Within r²SCAN, a gallium substitutional on titanium (Ga_Ti) in a sheet of ZrTiP₂Cl₂ (1 in 6) is found to have a lattice constant a of 3.617 Å, a unit-cell parameter b of 6.296 Å, a geometric thickness (center to center of the outermost atoms) of 3.468 Å, an average bond length at the dopant site (6 nearest neighbors) of 2.996 Å and a change in the in-plane area per atom of 1.376 %.
Within r²SCAN, a neutral aluminum-site vacancy (V_Al) (site 3 of 3) in rhombohedral gallium aluminum oxide (GaAl₃O₆) (space group R3) (40-atom cell) is found to have a net spin magnetic moment per cell of 3 μB and a largest on-site spin moment of 0.521 μB.
Within r²SCAN+SOC, YLuSe2F2 (space group R-3m) is found to have an electron effective mass m* of 0.53 m_e.
orthorhombic BaBr2 (space group Pnma) was studied in r²SCAN, where its lattice constant a equals 8.316 Å, its unit-cell parameter b equals 4.986 Å and its lattice parameter c equals 9.980 Å. Experimentally, BaBr2 (Pnma) has a = 8.276, b = 4.956, c = 9.919 Å (diffraction, on the paper's own axes).
rock-salt zirconium nitride(0 0 1) (6.8 Å film) was studied in PBE, where its N(E) within ~0.2 eV of EF equals 0.313 states/eV per atom.
The (0 1 0) surface of monoclinic hafnium titanium silicide (HfTiSi₂) (space group P2₁/m) (5.5 Å film) was studied in AM05, where its vacuum work function equals 3.94 eV.
The (0 1 0) surface of orthorhombic WMo₂ intermetallic (space group Fmmm) (11.1 Å film) was studied in PBE, where its N(E) within ~0.2 eV of EF equals 0.762 states/eV per atom.
The (10-11) surface of trigonal calcium zinc arsenide (CaZn₂As₂) (space group P-3m1) (6.4 Å film) was studied in PBE, where its CBM depth below vacuum equals 3.82 eV.
Within PBE0@PBE, tetragonal Si₃GeSn₂(1 0 0) (space group I-4m2) (8.3 Å film, hydrogen-capped) is found to have a CBM depth below vacuum of 3.01 eV.
Within r²SCAN, the (001) surface of rutile VO2 (space group P42/mnm) (5.6 Å film) is found to have a vacuum work function of 5.12 eV. In experiments on VO2 (P21/c), the work function is 4.81 eV.
An aluminum substitutional on tin (Al_Sn) in a sheet of SnSb₂Te₄ (under +1% of biaxial strain in its plane, 1 in 4) was studied in PBE+D3(BJ) (remark: doubtful: the moment doesn't fit the electron count, so bands are partly filled on this k-mesh), where its net spin magnetic moment per cell equals 0.755 μB and its largest on-site spin moment equals 0.203 μB.
Sc2BiSbSe4Te2 (space group Cm) was studied in PET-OMat-S+D3(BJ) (machine-learned potential), where its formation enthalpy equals -0.94 eV atom⁻¹.